When BGaP2 (No. 115) is calculated with GW (G0W0 from PBE), the theoretical smallest direct gap is 1.486 eV.
We ran r2SCAN on YSc2N3 (Cmcm) (-2.25% uniaxial strain along [010]) and found that its electron effective mass is 0.40 electron masses.
We ran PBE on LiPd2Zn (No. 225) and found that its density is 8.534 g/cm³, its mean distance to the nearest neighbour is 2.622 Å, its lattice constant a is 6.055 Å and its mean distance from the Zn site to its 8 nearest neighbours is 2.622 Å.
When Cd2TeSe (Cm) (-3% uniaxial strain along [010]) is calculated with PBE, the hole mass (harmonic mean over directions) is 0.125 m_e, the energy relative to the unstrained cell is 3.937 meV/atom and the uniaxial stress, positive in tension is -1.249 GPa.
We ran PBEsol on CaFNSr (No. 160) (+1% biaxial strain in the (0001) plane, other dimensions held) and found that its energy relative to the unstrained cell is 1.490 meV/atom and its mean in-plane stress, positive in tension is 1.697 GPa.
We ran revPBE on an isolated sheet of CdO6Pb5 and found that its ionization energy is 4.19 eV.
We ran PBE on Pb2HfTiO6 (Amm2) (remark: doubtful) and found that its hole mass (harmonic mean over directions) is 0.552 m_e.
When AsCuNi2 (No. 165) is calculated with PBE, the magnetic moment is 0.00 μB per atom.
We ran PBEsol on CdPt2Se3 (No. 164) and found that its volume is 20.5 Å³ per atom.
We ran PW91 on AgCu2In (No. 156) and found that its theoretical band gap is 0.00 eV.
When PbSi5C5Sn (Cm) is calculated with MACE-MPA-0 (machine-learned potential), the lowest optical phonon at the zone centre (negative if imaginary) is 47.40 cm⁻¹.
We ran LDA on C7GeSi6Sn2 (No. 156) (+0.8% biaxial strain in the (0001) plane) (remark: doubtful) and found that its energy relative to the unstrained cell is 2.008 meV/atom.
When Ta2C (P-3m1) is measured, the volume is 13.77 Å³/atom (293 K, diffraction). When α-Ta2C (P-3m1) is calculated with PBE, the volume is 14.0 Å³ per atom.
We ran r2SCAN+D3(BJ)-ATM on O4SiSn (No. 113) and found that its bulk modulus is 250 GPa.
We ran PBE on sodium iron arsenide (No. 129) (-3% biaxial strain in the (001) plane) and found that its volume is 17.6 Å³ per atom.
When Cl10Cs6CuZn (No. 121) is calculated with PET-OMat-S (machine-learned potential), the lowest optical phonon at the zone centre (negative if imaginary) is -56.32 cm⁻¹.
When Al2BaO6Sn (No. 146) is calculated with MACE-MPA-0 (machine-learned potential), the elastic constant C44 is 44.83 GPa, the Poisson's ratio (Hill average) is 0.300, the longitudinal speed of sound in a polycrystal is 6.325 km/s, the transverse speed of sound in a polycrystal is 3.382 km/s and the elastic Debye temperature is 494.0 K.
We ran LDA on HfS6Zr2 (No. 164) (remark: doubtful: it includes the strain energy of another functional's geometry) and found that its formation energy is -1.69 eV per atom.
We ran PBEsol on lithium indium oxide (No. 166) (-1.5% uniaxial strain along [0001]) and found that its energy relative to the unstrained cell is 1.210 meV/atom and its uniaxial stress, positive in tension is -2.013 GPa.
When AlGaO6Sc2 (No. 8) is calculated with HSEsol, the theoretical smallest direct gap is 5.558 eV.
When Ba2O6TaTi (No. 123) (+2% biaxial strain in the (001) plane) is calculated with PBE, the volume is 14.0 Å³ per atom.
We ran LDA on N2TeTl2Zn3 (No. 191) and found that its density of states within about 0.2 eV of the Fermi level is 0.103 states/eV per atom.
When CoGe2Pt3Si2 (No. 99) is calculated with WC, the density of states within about 0.2 eV of the Fermi level is 0.217 states/eV per atom.
When AlFeLa2O6 (No. 12) is calculated with PBEsol, the volume is 11.4 Å³ per atom.
We ran vdW-DF-cx on Ge2InO6Ta (No. 123) and found that its electron effective mass is 0.28 electron masses.
We ran PBE on Al3In3Zr2 (No. 115) (+1.5% uniaxial strain along [001]) and found that its volume is 20.1 Å³ per atom.
When Mg5O6Zn (No. 157) is calculated with r2SCAN, the lattice constant a is 5.665 Å, the lattice constant c is 5.083 Å, the density is 3.325 g/cm³, the mean distance to the nearest neighbour is 1.966 Å, the shortest distance from Mg to its first shell of neighbours is 1.961 Å and the longest distance from Mg to its first shell of neighbours is 1.982 Å.
We ran SevenNet-0 (machine-learned potential) on AuNi2PtSi4 (No. 6) and found that its bulk modulus is 135 GPa.
When In4SSe2Te (No. 160) is calculated with PBE+D3(BJ), the theoretical band gap is 0.17 eV.
When AlGa3In2N6 (No. 6) (-0.75% biaxial strain in the (001) plane) is calculated with PBE, the volume is 12.8 Å³ per atom.
When GaIn3Te4 (No. 97) is calculated with r2SCAN (remark: doubtful: it includes the strain energy of another functional's geometry), the formation energy is -0.30 eV per atom.
We ran HSE06 on Li2TiMoO6 (R3) (on the lattice of Li2ZrMoO6) and found that its theoretical smallest direct gap is 4.508 eV.